{"compound": "Ta5Nb intermetallic", "space_group": "P2/m", "system": "under uniaxial strain of -2.4% in the [001] direction", "method": "DFT (PBEsol)", "lattice constant a [Å]": 2.859, "lattice constant b [Å]": 4.685, "length of lattice vector c [Å]": 7.854, "mass density [g/cm³]": 15.75, "mean nearest-neighbor separation [Å]": 2.775, "minimum distance from Ta to its nearest neighbors [Å]": 2.774}
{"compound": "Nb7Mn6B2C6", "space_group": "P6/m", "method": "DFT (PBE)", "lattice constant a [Å]": 9.562, "length of lattice vector c [Å]": 3.051}
{"compound": "Fe2OSeI2", "space_group": "P4mm", "method": "DFT (PBE)", "lattice constant a [Å]": 3.858, "length of lattice vector c [Å]": 9.099, "mass density [g/cm³]": 5.645, "mean nearest-neighbor separation [Å]": 2.445}
{"compound": "Pr6Fe16Ge7 (praseodymium iron germanide)", "space_group": "Fm-3m", "method": "DFT (PBE)", "lattice constant a [Å]": 12.43}
{"compound": "zinc germanium nitride (ZnGeN2)", "space_group": "P-6m2", "method": "PBE+D3(BJ)", "lattice constant a [Å]": 3.251, "length of lattice vector c [Å]": 5.639, "mass density [g/cm³]": 5.341, "mean nearest-neighbor separation [Å]": 1.877, "minimum distance from Zn to its nearest neighbors [Å]": 1.877, "maximum first-shell bond length around zinc [Å]": 1.877}
{"compound": "FeRhPtAl intermetallic", "space_group": "Pmmm", "system": "at a pressure of 3 GPa", "method": "DFT (PBEsol)", "lattice constant a [Å]": 3.369, "lattice constant b [Å]": 3.977, "length of lattice vector c [Å]": 3.978, "mass density [g/cm³]": 11.86, "mean nearest-neighbor separation [Å]": 2.606, "minimum distance from Rh to its nearest neighbors [Å]": 2.606}
{"compound": "Mn3NF12", "space_group": "Im-3m", "method": "PBE+U", "lattice constant a [Å]": 7.644}
{"compound": "Hf2Zr3O10 (hafnium zirconium oxide)", "space_group": "C2/m", "method": "r2SCAN meta-GGA", "lattice constant a [Å]": 11.33, "lattice constant b [Å]": 5.068, "length of lattice vector c [Å]": 8.013, "mass density [g/cm³]": 8.067, "mean nearest-neighbor separation [Å]": 2.186, "lattice parameter β (conventional cell) [deg]": 135.0}
{"compound": "Cd2HgSeTe2", "space_group": "I-4m2", "method": "DFT (PBEsol)", "lattice constant a [Å]": 4.522, "length of lattice vector c [Å]": 18.95, "mass density [g/cm³]": 6.510, "mean nearest-neighbor separation [Å]": 2.737}
{"compound": "MgY2NiCu intermetallic", "space_group": "Cmmm", "method": "DFT (PBEsol)", "lattice constant a [Å]": 10.49, "lattice constant b [Å]": 10.69, "length of lattice vector c [Å]": 3.597, "mass density [g/cm³]": 5.342, "mean nearest-neighbor separation [Å]": 2.729}
{"compound": "Si9Ge3N16", "space_group": "P1", "method": "DFT (PBE)", "lattice constant a [Å]": 5.740, "lattice constant b [Å]": 7.924, "length of lattice vector c [Å]": 7.944, "mass density [g/cm³]": 3.683, "mean nearest-neighbor separation [Å]": 1.752, "minimum distance from N to its nearest neighbors [Å]": 1.722}
{"compound": "Cs4SeS4", "space_group": "P-43m", "method": "DFT (PBEsol)", "lattice constant a [Å]": 6.916, "mass density [g/cm³]": 3.708, "mean nearest-neighbor separation [Å]": 2.871, "minimum distance from Cs to its nearest neighbors [Å]": 3.452, "maximum first-shell bond length around cesium [Å]": 3.636}
{"compound": "B2 ZrRu", "method": "DFT (PBE)", "lattice constant a [Å]": 3.270, "mass density [g/cm³]": 9.132, "mean nearest-neighbor separation [Å]": 2.832, "measured": "a = 3.253 Å (diffraction)"}
{"compound": "Ga3AlP4", "space_group": "Cm", "system": "+1.5% biaxial strain in the (001) plane", "method": "DFT (PBE)", "lattice constant a [Å]": 14.67, "lattice constant b [Å]": 3.945, "length of lattice vector c [Å]": 6.705, "mass density [g/cm³]": 3.505, "mean nearest-neighbor separation [Å]": 2.391, "minimum distance from P to its nearest neighbors [Å]": 2.378}
{"compound": "MnFePd3Ni3 intermetallic", "space_group": "Amm2", "system": "+1.5% isotropic strain within the (001) plane", "method": "DFT (PBEsol)", "lattice constant a [Å]": 3.737, "lattice constant b [Å]": 7.557, "length of lattice vector c [Å]": 7.187, "mass density [g/cm³]": 9.919, "mean nearest-neighbor separation [Å]": 2.548, "minimum distance from Ni to its nearest neighbors [Å]": 2.536}
{"compound": "MoSSe", "space_group": "P-6m2", "system": "under uniaxial strain of -0.8% in the [1-100] direction", "method": "PBE+D3(BJ)", "lattice constant a [Å]": 3.193, "length of lattice vector c [Å]": 12.41, "mass density [g/cm³]": 6.243, "mean nearest-neighbor separation [Å]": 2.458, "minimum distance from Se to its nearest neighbors [Å]": 2.510, "maximum first-shell bond length around selenium [Å]": 2.516}
{"compound": "Na6SiWO8", "space_group": "P2", "system": "-1% isotropic strain within the (100) plane", "method": "DFT (PBEsol)", "lattice constant a [Å]": 5.294, "lattice constant b [Å]": 6.561, "length of lattice vector c [Å]": 5.563, "mass density [g/cm³]": 4.295, "mean nearest-neighbor separation [Å]": 1.947, "minimum distance from W to its nearest neighbors [Å]": 1.849}
{"compound": "HZO (HfZrO4)", "space_group": "P21", "system": "+1.2% isotropic strain within the (010) plane", "method": "DFT (PBEsol)", "lattice constant a [Å]": 5.164, "lattice constant b [Å]": 5.135, "length of lattice vector c [Å]": 5.332, "mass density [g/cm³]": 7.949, "mean nearest-neighbor separation [Å]": 2.073, "minimum distance from O to its nearest neighbors [Å]": 2.030}
{"compound": "Li2PbSi", "space_group": "P63/mmc", "method": "DFT (PBEsol)", "lattice constant a [Å]": 4.841, "length of lattice vector c [Å]": 8.561, "mass density [g/cm³]": 4.762, "mean nearest-neighbor separation [Å]": 2.796, "minimum distance from Si to its nearest neighbors [Å]": 2.795, "maximum first-shell bond length around silicon [Å]": 3.125}
{"compound": "MgMnOS", "space_group": "Cm", "method": "DFT (PBE)", "lattice constant a [Å]": 6.075, "lattice constant b [Å]": 3.248, "length of lattice vector c [Å]": 6.210, "mass density [g/cm³]": 3.777, "mean nearest-neighbor separation [Å]": 2.221, "lattice parameter β (conventional cell) [deg]": 114.0}
{"compound": "Zn6GaAl3O12 (zinc gallium aluminum oxide)", "space_group": "Cm", "system": "under uniaxial strain of -2% in the [001] direction", "method": "DFT (PBE)", "lattice constant a [Å]": 28.13, "lattice constant b [Å]": 3.203, "length of lattice vector c [Å]": 5.371, "mass density [g/cm³]": 5.057, "mean nearest-neighbor separation [Å]": 1.941, "minimum distance from Al to its nearest neighbors [Å]": 1.773}
{"compound": "Heusler LiAg2In", "system": "under uniaxial strain of -1% in the [111] direction", "method": "r2SCAN meta-GGA", "lattice constant a [Å]": 6.559, "mass density [g/cm³]": 7.946, "mean nearest-neighbor separation [Å]": 2.811, "minimum distance from Li to its nearest neighbors [Å]": 2.805, "maximum first-shell bond length around lithium [Å]": 2.852, "mean strain normal to the load axis [%]": 0.229, "measured": "unstrained LiAg2In (Fm-3m): a = 6.57 Å (diffraction)"}
{"compound": "NbTi3O8 (niobium titanium oxide)", "space_group": "P2/m", "system": "-0.5% isotropic strain within the (010) plane", "method": "DFT (PBEsol)", "lattice constant a [Å]": 4.634, "lattice constant b [Å]": 2.965, "length of lattice vector c [Å]": 9.275, "mass density [g/cm³]": 4.750, "mean nearest-neighbor separation [Å]": 1.961, "minimum distance from Ti to its nearest neighbors [Å]": 1.931}
{"compound": "rutile titania", "space_group": "P42/mnm", "system": "+1.2% isotropic strain within the (110) plane", "method": "DFT (PBE)", "lattice constant a [Å]": 4.664, "length of lattice vector c [Å]": 3.001, "mass density [g/cm³]": 4.064, "mean nearest-neighbor separation [Å]": 1.972, "minimum distance from Ti to its nearest neighbors [Å]": 1.965, "maximum first-shell bond length around titanium [Å]": 2.034, "measured": "unstrained TiO2 (rutile, P42/mnm): a = 4.594, c = 2.958 Å (298 K), density = 4.2 g/cm³ (specific gravity)"}
{"compound": "NiBrI", "space_group": "R3m", "system": "+1.5% isotropic strain within the (0001) plane", "method": "rev-vdW-DF2", "lattice constant a [Å]": 3.854, "length of lattice vector c [Å]": 18.17, "mass density [g/cm³]": 5.659, "mean nearest-neighbor separation [Å]": 2.636, "minimum distance from Ni to its nearest neighbors [Å]": 2.610, "maximum first-shell bond length around nickel [Å]": 2.686}
{"compound": "In3FeO6 (indium iron oxide)", "space_group": "Pc", "method": "PBE+U", "lattice constant a [Å]": 5.773, "lattice constant b [Å]": 5.464, "length of lattice vector c [Å]": 7.980, "lattice parameter β (conventional cell) [deg]": 94.40}
{"compound": "Sn2SbS2I3", "space_group": "Cmcm", "method": "rev-vdW-DF2", "lattice constant a [Å]": 4.280, "lattice constant b [Å]": 14.07, "length of lattice vector c [Å]": 16.03, "mass density [g/cm³]": 5.533, "mean nearest-neighbor separation [Å]": 2.907, "minimum distance from S to its nearest neighbors [Å]": 2.632, "measured": "a = 4.272, b = 14.075, c = 16.46 Å (powder X-ray diffraction, on the paper's own axes), density = 5.44 g/cm³ (orthorhombic, X-ray density)"}
{"compound": "FePdSi4 (iron palladium silicide)", "space_group": "R-3m", "method": "r2SCAN meta-GGA", "lattice constant a [Å]": 3.749, "length of lattice vector c [Å]": 20.94, "mass density [g/cm³]": 5.367, "mean nearest-neighbor separation [Å]": 2.303, "minimum distance from Si to its nearest neighbors [Å]": 2.224, "maximum first-shell bond length around silicon [Å]": 2.731}
{"compound": "rubidium tetrachlorocuprate (Rb2CuCl4)", "space_group": "Cmce", "system": "+2% isotropic strain within the (001) plane", "method": "DFT (PBEsol)", "lattice constant a [Å]": 15.87, "lattice constant b [Å]": 7.136, "length of lattice vector c [Å]": 6.935, "mass density [g/cm³]": 3.182, "mean nearest-neighbor separation [Å]": 2.592, "minimum distance from Rb to its nearest neighbors [Å]": 3.307, "measured": "Rb2CuCl4 (Cmce): a = 15.534, b = 7.197, c = 7.187 Å (diffraction, on the paper's own axes)"}
{"compound": "Sc2AgTiN4", "space_group": "P-6m2", "method": "DFT (PBEsol)", "lattice constant a [Å]": 3.577, "length of lattice vector c [Å]": 9.189, "mass density [g/cm³]": 4.919, "mean nearest-neighbor separation [Å]": 2.044, "minimum distance from Ag to its nearest neighbors [Å]": 2.065, "maximum first-shell bond length around silver [Å]": 2.065}
{"compound": "CABB (Cs2AgBiBr6)", "space_group": "P4/mmm", "method": "DFT (PBEsol)", "lattice constant a [Å]": 5.613, "length of lattice vector c [Å]": 11.40, "mass density [g/cm³]": 4.910, "mean nearest-neighbor separation [Å]": 2.978}
{"compound": "La3Al3N2O6", "space_group": "Cm", "system": "under uniaxial strain of +3% in the [010] direction", "method": "DFT (PBEsol)", "lattice constant a [Å]": 12.05, "lattice constant b [Å]": 6.021, "length of lattice vector c [Å]": 7.112, "mass density [g/cm³]": 4.888, "mean nearest-neighbor separation [Å]": 1.923, "minimum distance from La to its nearest neighbors [Å]": 2.301}